cubic BaCl2 (Fm-3m), +0.5% uniaxial strain along [001] | WC (remark: doubtful) | hole mass (harmonic mean over directions): 1.152 m_e
trigonal InGa3Sb3As (P3m1) | PET-OMAD-S (machine-learned potential) | elastic constant C44: 19.29 GPa | Poisson's ratio (Hill average): 0.293 | Vickers hardness (empirical estimate): 3.476 GPa | longitudinal speed of sound in a polycrystal: 3.756 km/s | transverse speed of sound in a polycrystal: 2.034 km/s | elastic Debye temperature: 221.2 K
rhombohedral TiHf (R-3m) | PBEsol | energy of formation: 0.1 eV/atom
zinc-blende ZnTe, under biaxial strain of +2.4% in the (001) plane | PBE+D3(BJ) | volume: 29 Å³/atom; vs experiment: unstrained ZnTe (F-43m): volume 28.08 Å³/atom (diffraction)